First-principles data

Ba1 Sr3 in Fm-3m, #225
functional: DFT-PBEsol
theoretical band gap E_g: 0.00 eV

NiB (nickel monoboride) in P6₃/mmc, #194, (0001)-plane biaxial strain: +2%
functional: DFT-PBEsol
a: 3.410 Å
c lattice constant: 3.368 Å
mass density: 6.806 g/cm³
mean nearest-neighbour (NN) spacing: 1.913 Å
minimum distance from Ni to its nearest neighbors: 2.141 Å
longest Ni–neighbour distance in the first coordination sphere: 2.141 Å
measured: unstrained NiB (Cmcm): density 7.195 g/cm³ (X-ray)

Ge2Sb2Te5 in Cm, +2.4% uniaxial strain along [010], other dimensions held
functional: HSEsol
theoretical band gap E_g: 0.00 eV
measured: unstrained Ge2Sb2Te5 (hexagonal, P-3m1): optical gap 0.5 eV

O6 Pb1 Sn2 Sr1 in P4/mmm, #123
functional: DFT-PBE
formation energy from the elements: -1.76 eV/atom

rocksalt lithium chloride
functional: revPBE
average volume per atom: 18.0 Å^3/atom
measured: volume 17.00 Å³/atom (diffraction)

Ge6 Si3 Sn1 in Cm, #8, ε_[100] = -1.2%, uniaxial
functional: GFN1-xTB (tight binding)
remark: doubtful: the gap is so narrow that the bands may be crossed or inverted
theoretical band gap E_g: 0.08 eV

Ga4 Sn1 Te7 in P-3m1, #164
functional: PBE+D3
remark: doubtful: it includes the strain energy of another functional's geometry
formation energy from the elements: -0.22 eV/atom

L10 PtPd
functional: PET-OMAD-S (machine-learned potential)
G_VRH: 55.82 GPa
VRH Young's modulus: 155.3 GPa
elastic tensor component C11: 353.6 GPa
elastic tensor component C12: 156.9 GPa
elastic tensor component C13: 209.2 GPa
elastic tensor component C33: 283.0 GPa

TaP (tantalum phosphide) in P-6m2, #187
functional: DFT-PBE
bulk elastic modulus: 202 GPa
measured: TaP (I41md): bulk modulus 225 GPa (synchrotron XRD in a diamond anvil cell)

Nb2 Re2 Se7 Te1 in Pm, #6, (001)-plane biaxial strain: +3%, cell clamped out of plane
functional: PBE+D3(BJ)
mean nearest-neighbour (NN) spacing: 2.577 Å
minimum distance from Se to its nearest neighbors: 2.475 Å
longest Se–neighbour distance in the first coordination sphere: 2.651 Å

ZnZrCSe in P3m1
functional: DFT-PBE
remark: without LO-TO splitting
top zone-centre optical mode: 721 cm-1

Bi4 S3 Te3 in R3m, #160, (0001)-plane biaxial strain: +0.5%
functional: MACE-MPA-0+D3(BJ) (machine-learned potential)
energy relative to the unstrained structure: 0.306 meV atom⁻¹
⟨σ_∥⟩ (tension positive): 0.325 GPa